Simulation summary

rutile titania | LDA | cell volume per atom 10 Å³/atom [experiment: volume 10.39 Å³/atom (300 K, diffraction)]
4H-silicon carbide | LDA | cell volume per atom 10 Å³/atom [experiment: SiC (R3m): volume 10.35 Å³/atom (diffraction)]
Hf3TiW8 in R3m | GGA-PBE | cell volume per atom 18 Å³/atom
InAl<sub>2</sub>P<sub>3</sub> in P3m1, #156, -1.2% biaxial strain parallel to (0001) | GGA-PBEsol | cell volume per atom 22 Å³/atom
Ca<sub>2</sub>Sc<sub>2</sub>CAs<sub>2</sub> in P-6m2, #187 | RPBE | cell volume per atom 24 Å³/atom
nitratine (NaNO3) in R-3c, at 6 GPa | LDA | cell volume per atom 10 Å³/atom [experiment: NaNO3 (R-3c) at ambient pressure: volume 12.50 Å³/atom (diffraction)]
Zn2HfSnO6 in R3, +2% biaxial strain in the (0001) plane | MACE-MPA-0 (machine-learned potential) (remark: doubtful) | cell volume per atom 12 Å³/atom
CuMnVF<sub>6</sub> in P4<sub>2</sub>nm, #102 | MACE-MPA-0 (machine-learned potential) | cell volume per atom 13 Å³/atom
TaW in Cmmm, #65 | EAM (force field) | cell volume per atom 17 Å³/atom
ordered PbHf<sub>0.5</sub>Ti<sub>0.5</sub>O<sub>3</sub> in Pmm2, #25 | GGA-PBEsol | cell volume per atom 13 Å³/atom
cubic niobium mononitride | revPBE | cell volume per atom 11 Å³/atom [experiment: volume 10.52 Å³/atom (diffraction)]
ordered In<sub>0.25</sub>Ga<sub>0.75</sub>Te in P3m1, #156 | PBE+D3(BJ) | cell volume per atom 31 Å³/atom
ordered Mg<sub>0.5</sub>Zn<sub>0.5</sub>O in P3m1, #156, pressure: 10 GPa | MACE-MPA-0 (machine-learned potential) | cell volume per atom 11 Å³/atom
Pb<sub>2</sub>ZrSnO<sub>6</sub> in P4mm, #99, ordered, space group P4mm, 67% unlike pairs | GGA-PBE | cell volume per atom 15 Å³/atom
Cs<sub>3</sub>La<sub>3</sub>Si<sub>2</sub>I<sub>4</sub> in Cc, #9, +0.5% biaxial strain parallel to (001) | PET-MAD-S 1.6 (machine-learned potential) | cell volume per atom 44 Å³/atom
KLaTiO4 in P4/nmm, +1.6% biaxial strain in the (001) plane | SevenNet-0 (machine-learned potential) | cell volume per atom 15 Å³/atom [experiment: unstrained KLaTiO4 (P4/nmm): volume 14.20 Å³/atom (298 K, diffraction)]
Fe7Pd in Cmmm, -1% uniaxial strain along [100] | GGA-PBE | cell volume per atom 12 Å³/atom
YNi2CAs in Cmcm | GGA-PBE | cell volume per atom 14 Å³/atom
Pb<sub>3</sub>MgSnS<sub>5</sub> in I4mm, #107 | PET-OMAD-S (machine-learned potential) | cell volume per atom 24 Å³/atom
L10 FePt in P4/mmm, +0.8% biaxial strain in the (001) plane | MEAM (force field) | cell volume per atom 13 Å³/atom [experiment: unstrained FePt (P4/mmm): volume 13.80 Å³/atom (diffraction)]
NaI in Fm-3m | RPBE | cell volume per atom 37 Å³/atom [experiment: volume 33.90 Å³/atom (diffraction)]
MnB4 in Immm, spins alternating (001) planes | GGA-PBEsol | cell volume per atom 7 Å³/atom [experiment: MnB4 (C2/m): volume 7.33 Å³/atom (diffraction)]
W3MoSi8 in Cmmm, -0.5% biaxial strain in the (100) plane | r²SCAN | cell volume per atom 13 Å³/atom
RbNaSe in Cmcm, #63 | GGA-PBE | cell volume per atom 35 Å³/atom
C in Ia-3 | Tersoff (force field) | cell volume per atom 5 Å³/atom [experiment: C (Fd-3m): volume 5.67 Å³/atom (283 K, diffraction)]
ordered CuSnAs<sub>0.25</sub>P<sub>0.75</sub> in P-43m, #215 | r²SCAN | cell volume per atom 21 Å³/atom
Mn<sub>3</sub>SSe<sub>2</sub> in C2/m, #12, +4.5% biaxial strain parallel to (010) | MACE-MPA-0 (machine-learned potential) | cell volume per atom 20 Å³/atom
cubic Laves phase LuCo2 in Fd-3m | SevenNet-0 (machine-learned potential) | cell volume per atom 15 Å³/atom [experiment: volume 15.06 Å³/atom (diffraction)]
VNiCu in Imm2 | LDA | cell volume per atom 11 Å³/atom
hexagonal La2O3 in P-3m1, +1% uniaxial strain along [0001] | SevenNet-l3i5+D3(BJ) (machine-learned potential) | cell volume per atom 16 Å³/atom [experiment: unstrained La2O3 (Ia-3): volume 18.62 Å³/atom (diffraction)]
NbWTi2O8 in Cm, -0.5% biaxial strain in the (001) plane | r²SCAN | cell volume per atom 12 Å³/atom
yttrium orthoaluminate in Pnma, #62 | GGA-PBEsol | cell volume per atom 10 Å³/atom [experiment: YAlO3 (P63/mmc): volume 12.34 Å³/atom (diffraction)]